Computed values

| Compound | Space group | Case | Method | Remark | Bulk modulus K [GPa] | measured |
|---|---|---|---|---|---|---|
| orthorhombic Fe3CoPt4Ag4 | #25 | - | PET-OMat-S (machine-learned potential) | - | 141 | - |
| trigonal Cd2Zn2S3Te | #156 | - | PBE+D3 | - | 57 | - |
| γ-iron | - | - | EAM (force field) | not the ground state | 101 | bulk modulus 127 GPa (fcc, zero-pressure value from linear pressure fit, synchrotron X-ray diffraction) |
| trigonal Rb3As5O9 | #157 | - | SevenNet-l3i5 (machine-learned potential) | - | 14 | - |
| Au3Ga | Pm-3m | - | DFT-LDA | - | 163 | - |
| orthorhombic Zn6S3SeTe2 | #25 | - | MACE-MPA-0 (machine-learned potential) | - | 54 | - |
| LiNa2SbI6 | P4/m | - | DFT (PBE) | - | 13 | - |
| trigonal Fe2Co7Pt | #156 | - | EAM (force field) | - | 174 | - |
| CdAg | Pm-3m | - | PET-MAD-S 1.6 (machine-learned potential) | - | 75 | - |
| Sn3TeSe3S2 | R3 | - | PET-OMAD-S (machine-learned potential) | - | 25 | - |
| hexagonal InAlO3 | #194 | - | PET-MAD-S 1.6 (machine-learned potential) | - | 203 | - |
| rhombohedral manganese(II) chloride (MnCl2) | #166 | keeping the CoCl2 lattice | r2SCAN+rVV10 | - | 43 | unstrained MnCl2 (R-3m): bulk modulus 17.8 GPa |
| zincblende mercury selenide | - | - | DFT-LDA | - | 57 | bulk modulus 51.6 GPa (zinc blende, high-pressure elastic constant measurement) |
| LiAlSe2 | R-3m | - | PET-OMat-S (machine-learned potential) | - | 48 | - |
| CrGeO4 | Cmmm | - | SevenNet-l3i5 (machine-learned potential) | - | 220 | - |
| tetragonal RuCoAl | #107 | - | PET-OMat-S (machine-learned potential) | - | 180 | - |